Simulation summary

- Ge$_2$Te$_3$ (R$\bar{3}$m), (11$\bar{2}$0) facet, slab thickness = 4.1 Å: LDA mean density of states in a window of roughly ±0.2 eV centred on E$_F$ 0.594 states/eV per atom
- La4Ti3O12 (R-3): RS-DDH calculated largest gap near E$_F$ 4.855 eV, calculated ε(lowest unoccupied) − ε(highest occupied) 4.855 eV [expt.: optical gap 3.9 eV (at an unstated temperature, from a diffuse-reflectance Tauc plot, on a powder)]